Simulation summary

Within DFT-r2SCAN, trigonal Re2Ta (No. 164) is found to have a theoretical band gap of 0.0 eV.
Within HSE06@PBE, gallium(III) phosphide is found to have a theoretical band gap of 2.2 eV. In experiments on it, the band gap is 2.24 eV (300 K).
tetragonal B3N2P (No. 119) was studied in DFT-PBEsol, where its elastic Debye temperature equals 1453 K.
T2-Al2C2Mg (under 4 GPa pressure) was studied in DFT-PBEsol, where its lattice constant a equals 3.351 Å, its lattice constant c equals 5.694 Å, its density equals 3.067 g/cm³, its mean distance to the nearest neighbour equals 2.085 Å, its shortest distance from Mg to its first shell of neighbours equals 2.461 Å and its longest distance from Mg to its first shell of neighbours equals 2.775 Å. Experimentally, Al2C2Mg (P-3m1) at ambient pressure has a = 3.377, c = 5.807 Å (single crystal, single-crystal X-ray diffraction).
Within GW (G0W0 from PBE), cubic disodium telluride (No. 225) (+0.8% [110] uniaxial strain) is found to have a theoretical band gap of 3.5 eV.
trigonal Ag2AlCu (No. 156) was studied in DFT-PBEsol, where its phonon-limited resistivity at 300 K equals 7 μΩ cm.
ε-ZrH2 (I4/mmm) (-2.4% uniaxial strain along [100]) was studied in DFT-r2SCAN, where its electron-phonon coupling constant λ equals 0.259 and its electrons' mean free path at 300 K equals 10.92 nm.
tetragonal CaIrSi3 (No. 107) (keeping the LaIrSi3 lattice) was studied in DFT-PBEsol, where its resistivity from phonons at 300 K (in the basal plane) equals 33.73 μΩ cm, its resistivity from phonons at 300 K (along c) equals 25.27 μΩ cm, its electron-phonon coupling constant λ equals 0.538 and its electrons' mean free path at 300 K equals 5.950 nm. In experiments on unstrained CaIrSi3 (noncentrosymmetric tetragonal, CeIrSi3 structure type, I4mm), the electron–phonon coupling constant is 0.56 (single crystal, by McMillan's formula, specific heat with McMillan inversion).
Within r²SCAN+SOC, trigonal C2GeW (No. 156) is found to have a density of states within about 0.2 eV of the Fermi level of 0.224 states/eV per atom and a mean Fermi velocity of 5.474 10⁵ m/s.
MgPb3Se4 (Pm-3m) was studied in PET-OMAD-S (machine-learned potential), where its formation energy equals -0.6 eV/atom.
rock-salt LiCl (Fm-3m) was studied in GW (G0W0 from PBE), where its theoretical band gap equals 9.1 eV. Measurements on it find a band gap of 9.4 eV.
tetragonal Ge2HfV (No. 123) was studied in DFT-r2SCAN (remark: not the ground state), where its theoretical band gap equals 0.0 eV.
Within DFT (LDA), monoclinic Cu3Ga2O6Sc (No. 12) is found to have a mean electron effective mass of 0.58 m_e.
cubic zinc(II) selenide (No. 225) was studied in PBE+D3, where its mean Fermi velocity equals 4.942 10⁵ m/s and its energy relative to the zinc blende structure equals 266.4 meV/atom.
Within DFT-PBEsol, trigonal AlAsInP (No. 156) (+1.5% isotropic strain within the (0001) plane) is found to have an elastic constant C33 of 132.0 GPa, an elastic constant C44 of 28.24 GPa, an energy relative to the unstrained cell of 4.799 meV/atom, a mean in-plane stress, positive in tension of 2.145 GPa, a Poisson's ratio (Hill average) of 0.271 and a longitudinal speed of sound in a polycrystal of 5.085 km/s.
alpha-hafnium metal (under 1 GPa pressure) was studied in DFT-PBEsol, where its phonon-limited resistivity at 300 K equals 29 μΩ cm. Measurements on Hf (P63/mmc) at ambient pressure find a resistivity of 33.7 μΩ cm (298 K).
Within DFT-PBEsol, Hf2ZrC3 (I4/mmm) (remark: without LO-TO splitting) is found to have a highest zone-center phonon frequency of 618 cm-1.
trigonal Si3Sn (No. 156) (-1% isotropic strain within the (0001) plane) was studied in DFT-r2SCAN, where its lattice constant a equals 3.985 Å, its lattice constant c equals 6.709 Å, its density equals 3.653 g/cm³, its mean distance to the nearest neighbour equals 2.412 Å, its shortest distance from Si to its first shell of neighbours equals 2.358 Å and its longest distance from Si to its first shell of neighbours equals 2.602 Å.
AlB2-type tantalum diboride (No. 191) (under 2 GPa pressure) was studied in DFT-PBEsol, where its volume equals 9 Å³/atom. In experiments on TaB2 (P6/mmm) at ambient pressure, the volume is 8.90 Å³/atom (diffraction).
Within GW (G0W0 from PBEsol), trigonal lithium zirconium nitride (No. 164) (+1.6% isotropic strain within the (0001) plane) is found to have a theoretical band gap of 2.8 eV.
tetragonal GaTiY (No. 129) was studied in DFT-PBEsol, where its resistivity times mean free path, ρλ (in the basal plane) equals 15.15 10⁻¹⁶ Ω m², its resistivity times mean free path, ρλ (along c) equals 20.74 10⁻¹⁶ Ω m², its Poisson's ratio (Hill average) equals 0.300, its longitudinal speed of sound in a polycrystal equals 4.862 km/s, its transverse speed of sound in a polycrystal equals 2.599 km/s and its elastic Debye temperature equals 313.6 K.
iridium (under 4 GPa pressure) was studied in MEAM (force field), where its volume equals 14 Å³/atom. As measured, Ir (Fm-3m) at ambient pressure has a volume of 14.15 Å³/atom (diffraction).
zircon (ZrSiO4) was studied in PET-MAD-S 1.6+D3(BJ) (machine-learned potential), where its mean lattice thermal conductivity at 300 K equals 23.42 W/(m K), its lattice thermal conductivity across the c axis at 300 K equals 20.66 W/(m K), its lattice thermal conductivity along the c axis at 300 K equals 28.95 W/(m K) and its mean lattice thermal conductivity at 300 K with a single isotope of each element equals 24.00 W/(m K). In the lab, it shows a thermal conductivity of 6.1 W/(m K) (zircon, ceramic), a thermal conductivity of 0.0401 W/(cm K) (zircon, single crystal, in the basal plane, 318.7 K, natural crystal with some impurity) and a thermal conductivity of 4.05 W/(m K) (zircon, single crystal, along c, 311 K, natural mineral, high vacuum apparatus).
Within EAM (force field), D022 tantalum trialuminide (-3.6% isotropic strain within the (110) plane) is found to have a volume of 16 Å³/atom. As measured, unstrained TaAl3 (I4/mmm) has a volume of 15.75 Å³/atom (293 K, diffraction).